Within r²SCAN, Ho4HfIr5 (P4/mmm, tetragonal) is found to have a volume per atom of 19 A^3/atom.
Within r2SCAN+U, LuCu6O8I (Fm-3m, cubic) is found to have a volume per atom of 12 A^3/atom.
Within r²SCAN, ZrPtSn (F-43m, cubic) is found to have a volume per atom of 22 A^3/atom.
W2Si (I4/mcm, tetragonal) was studied in r²SCAN, where its volume per atom equals 14 A^3/atom.
Within r²SCAN, NaB6 (Pm-3m, cubic) is found to have a volume per atom of 10 A^3/atom.
Within r2SCAN+rVV10, (NO2)TaF6 (Cmmm, orthorhombic) is found to have a volume per atom of 13 A^3/atom.
Within r²SCAN, LiMn2Al8 (P21/c, monoclinic) is found to have a volume per atom of 16 A^3/atom.
pseudocubic Si3P4 (P-43m) was studied in r²SCAN, where its volume per atom equals 19 A^3/atom.
Rb2Li2SiO4 (P-1, triclinic) was studied in r²SCAN, where its volume per atom equals 14 A^3/atom.
Within r²SCAN, MgO (F-43m) is found to have a volume per atom of 12 A^3/atom. When MgO (Fm-3m) is measured, the volume is 9.34 Å³/atom (300 K, diffraction).
Within HSE, InAsTe3 (P21/c, monoclinic) is found to have a volume per atom of 39 A^3/atom.
Co4Ta2O9 (P-3c1, trigonal) was studied in r2SCAN+U+rVV10, where its volume per atom equals 11 A^3/atom.
NaTlNiF6 (P-31c, trigonal) was studied in HSE, where its volume per atom equals 14 A^3/atom.
Within HSE, Cu2CdIn2Se5 (Cm, monoclinic) is found to have a volume per atom of 26 A^3/atom.
Zr(SeO4)2 (Pnma, orthorhombic) was studied in r²SCAN, where its volume per atom equals 13 A^3/atom.
CuFe2V3O12 (P-1, triclinic) was studied in r2SCAN+U, where its volume per atom equals 13 A^3/atom.
Within r²SCAN, Sm3CuO (Cmcm) is found to have a volume per atom of 22 A^3/atom.
Within r²SCAN, NaBa3Ru2O9 (P63/mmc) is found to have a volume per atom of 14 A^3/atom. Measurements on it find a volume of 14.40 Å³/atom (293 K, diffraction).
NaCl-type thulium mononitride was studied in r²SCAN, where its volume per atom equals 14 A^3/atom. When TmN (Fm-3m) is measured, the volume is 13.90 Å³/atom (diffraction).
SrGaTaO5 (C2/c, monoclinic) was studied in r2SCANh, where its volume per atom equals 14 A^3/atom.
Ga4Sb2S9 (P-3c1, trigonal) was studied in HSE, where its volume per atom equals 20 A^3/atom.
Within r²SCAN, HfZnAl2 (P4/mmm, tetragonal) is found to have a volume per atom of 16 A^3/atom.
Within r²SCAN, SrSn3S4 (R3m, rhombohedral) is found to have a volume per atom of 27 A^3/atom.
Within r2SCAN+U, Li2NiO2F (C2/m, monoclinic) is found to have a volume per atom of 8 A^3/atom.
Sc4Te4Se (C2/m) was studied in r2SCAN+rVV10, where its volume per atom equals 26 A^3/atom.
Hf5BN4 (I4/m, tetragonal) was studied in r²SCAN, where its volume per atom equals 12 A^3/atom.
Zr2TiO6 (P42/mnm, tetragonal) was studied in r²SCAN, where its volume per atom equals 12 A^3/atom.
Within r²SCAN, Ce3Pt3Sb4 (I-43d) is found to have a volume per atom of 24 A^3/atom.
NaHf3N4 (P63/mmc, hexagonal) was studied in GGA-PBEsol, where its volume per atom equals 12 A^3/atom.
Within r²SCAN, RbEr2Cu3S5 (Cmcm, orthorhombic) is found to have a volume per atom of 20 A^3/atom. Measurements on it find a volume of 20.28 Å³/atom (diffraction).
Ra2MnZn2As2O2 (I4/mmm) was studied in r²SCAN, where its volume per atom equals 21 A^3/atom.
Within r²SCAN, ErNi5B2 (Immm, orthorhombic) is found to have a volume per atom of 11 A^3/atom.